Q: What does DFT-PBE give for IrNiGe2 (Pmn2_1, #31) (+1% (001) biaxial strain, out-of-plane dimension fixed)?
A: The calculated band gap is 0.00 eV.

Q: What does EAM (force field) give for Pt3CoNi8 (Pmmm, #47)?
A: The volume is 11.5 Å³ per atom.

Q: What does DFT-PBEsol give for AuCu3-type lanthanum tristannide (+2.25% strain along [001], no Poisson relaxation)?
A: The energy relative to the unstrained cell is 3.765 meV/atom and the uniaxial stress, positive in tension is 1.899 GPa.

Q: What does PET-OMat-S (machine-learned potential) give for V2Nb4C3 (P-3m1, #164)?
A: The elastic constant C44 is 38.08 GPa, the Poisson's ratio (Hill average) is 0.360, the longitudinal speed of sound in a polycrystal is 6.419 km/s, the transverse speed of sound in a polycrystal is 3.001 km/s and the elastic Debye temperature is 425.9 K.

Task: estimate the PW91 result for NaLaHf2O6 (Fm-3m, #225).
Answer: calculated smallest direct gap 2.768 eV

Q: What does WC give for C40 tungsten disilicide?
A: The volume is 13.5 Å³ per atom.
As measured, WSi2 (I4/mmm) has a volume of 13.48 Å³/atom (diffraction).

Task: estimate the DFT-PBEsol result for thortveitite-type magnesium pyroarsenate (+0.8% [100] uniaxial strain).
Answer: lowest optical phonon at the zone centre (negative if imaginary) -90.63 cm⁻¹, mean electronic relative permittivity 3.248 and long-wavelength refractive index (mean over directions) 1.802

Q: What does MS2 give for SbVSe4 (P-6m2, #187) (remark: doubtful: it includes the strain energy of another functional's geometry)?
A: The formation energy is -0.28 eV per atom.

Task: estimate the MACE-MPA-0 (machine-learned potential) result for La2VAlO6 (P4/mmm).
Answer: shear modulus (Hill average) 85.82 GPa, Young's modulus (Hill average) 222.7 GPa, elastic constant C11 301.5 GPa, elastic constant C12 130.2 GPa, elastic constant C13 129.8 GPa and elastic constant C33 270.4 GPa

Task: estimate the rSCAN result for w-aluminum nitride (biaxially strained by -4.5% in the (11-20) plane).
Answer: volume 9.8 Å³ per atom
In the lab, unstrained AlN (P63mc) shows a volume of 10.43 Å³/atom (diffraction).

Task: estimate the GW (G0W0 from PBE) result for boron nitride (BN) (P-6m2, #187).
Answer: calculated band gap 6.01 eV
Experimentally, BN (P-6m2) has an optical gap of 6.04 eV (deep-UV cryogenic micro-photoluminescence of the exciton).

Q: What does DFT-PBE give for rock-salt CdS (Fm-3m)?
A: The bulk modulus is 73 GPa.
As measured, CdS (P63mc) has a bulk modulus of 64.3 GPa.

Q: What does DFT-r2SCAN give for WMoIrPt (Pmm2, #25) (+1% [001] uniaxial strain)?
A: The lattice constant a is 2.751 Å, the lattice constant b is 4.457 Å, the lattice constant c is 4.929 Å, the density is 18.33 g/cm³, the mean distance to the nearest neighbour is 2.738 Å and the shortest distance from Mo to its first shell of neighbours is 2.733 Å.

Q: What does DFT-r2SCAN give for α-tin (Fd-3m, #227)?
A: The density is 5.573 g/cm³, the mean distance to the nearest neighbour is 2.843 Å, the lattice constant a is 6.565 Å and the mean distance from the Sn site to its 4 nearest neighbours is 2.843 Å.
When it is measured, the density is 5.75 g/cm³ (gray tin) and a = 6.46 Å (gray tin, diamond, 298 K).

Task: estimate the mBJ result for Pb2HfTiO6 (Fm-3m, #225) (+2.4% strain along [110], no Poisson relaxation) (remark: doubtful).
Answer: hole mass (harmonic mean over directions) 0.570 m_e

Task: estimate the PET-OMat-S (machine-learned potential) result for ordered MgS0.5Se0.5 (R3m, #160).
Answer: volume 25.0 Å³ per atom